[MACE-MPA-0 (machine-learned potential)] tetragonal Hg3CuTi4 [I4/mmm]: V/N = 17.7 Å³/atom
[HISS] WPt2 [Immm], at 8 GPa: frequency of the lowest Γ-point optical mode (negative values denote imaginary frequencies) = 123.9 cm-1
[DFT (LDA)] rhombohedral Bi2S2Se [R3m]: V/N = 25.4 Å³/atom
[WC] rhombohedral AlGa2LuO6 [R-3] (remark: doubtful: it includes the strain energy of another functional's geometry): formation energy from the elements = -2.67 eV/atom
[DFT (LDA)] YScZnIn [F-43m]: computed electronic band gap = 0.00 eV
[HSE12s+SOC] tetragonal Mo2HfCN2 [I4mm]: DOS within ~0.2 eV of EF = 0.264 states/eV per atom
[vdW-DF2] tetragonal beryllium telluride [P42/mnm], at 2 GPa: computed electronic band gap = 2.24 eV [observed: BeTe (zinc blende, F-43m) at ambient pressure: band gap 2.8 eV (300 K, indirect, optical reflection)]
[DFT-PBEsol] orthorhombic BiGa2SbO8 [Cmmm] (remark: doubtful: differences from other cells or methods may come from unequal k-meshes, smearings or other settings): frequency of the lowest Γ-point optical mode (negative values denote imaginary frequencies) = 94.26 cm-1
[DFT-r2SCAN] orthorhombic perovskite yttrium indate, (010)-plane biaxial strain: +1.6% (remark: without LO-TO splitting): highest Γ-point phonon frequency = 600 cm-1 [observed: unstrained YInO3 (P63cm): highest zone-centre phonon 611 cm⁻¹ (powder, 295 K, Raman)]
[MACE-MPA-0 (machine-learned potential)] hexagonal ZnSr3Ge3Si2 [P-62m] (remark: without LO-TO splitting): highest Γ-point phonon frequency = 217 cm-1
[DFT-PBEsol] tetragonal Al2PdSe4 [P-42m]: V/N = 23.4 Å³/atom
[DFT-r2SCAN] orthorhombic Ir2TaMg [Pmmm]: V/N = 15.5 Å³/atom